* Al2Si9C9O4 (#156): HSE06 calculated band-gap energy 1.44 eV
* WNbO5 (#12): r²SCAN+U calculated band-gap energy 1.20 eV
* Cr2Na2O7 (#147): HSE06 calculated band-gap energy 2.87 eV
* Mo2B9P13 (R3m): HSE06 calculated band-gap energy 0.66 eV
* Si13Se2 (#115): HSE06 calculated band-gap energy 0.80 eV
* LiTl11Pa4F32 (P1): PBE0 calculated band-gap energy 5.73 eV
* Ag3AsO4 (#218): r²SCAN calculated band-gap energy 0.09 eV; vs expt.: band gap 1.55 eV (powder, diffuse reflectance)
* PdMo2B2 (#59): r²SCAN calculated band-gap energy 0.00 eV
* AlZnLiS3 (#36): r²SCAN+rVV10 calculated band-gap energy 3.33 eV
* ZnNiAc (#62): r²SCAN calculated band-gap energy 0.00 eV
* BaSb2Te4 (#186): HSE06 calculated band-gap energy 0.83 eV
* Ta7B2C6 (#71): r²SCAN calculated band-gap energy 0.00 eV
* Rb13Ag2P5 (Cmcm): HSE06 calculated band-gap energy 0.75 eV
* SnMg16Te18 (#143): HSE06 calculated band-gap energy 1.80 eV
* TiMg4O5 (#139): r²SCAN calculated band-gap energy 0.00 eV
* PdMg7Ag16Si8Se32 (#1): HSEsol calculated band-gap energy 0.72 eV
* Ru2TiCrLa4O12 (#14): r²SCAN calculated band-gap energy 0.27 eV
* FeMg3O4 (#221): r²SCAN+U calculated band-gap energy 2.75 eV
* NiBiNaTeO6 (#146): HSE06 calculated band-gap energy 3.85 eV
* Mo3W4As14Te14 (#143): HSE06 calculated band-gap energy 1.18 eV
* GaBe2PN4 (#31): HSE06 calculated band-gap energy 6.19 eV
* Hg10Zn6MoO15(BO3) (P1): HSE06 calculated band-gap energy 1.08 eV
* Si3As4Te12 (#220): HSE06 calculated band-gap energy 2.24 eV
* Sr(IO3)2 (Pa-3): r²SCAN calculated band-gap energy 4.42 eV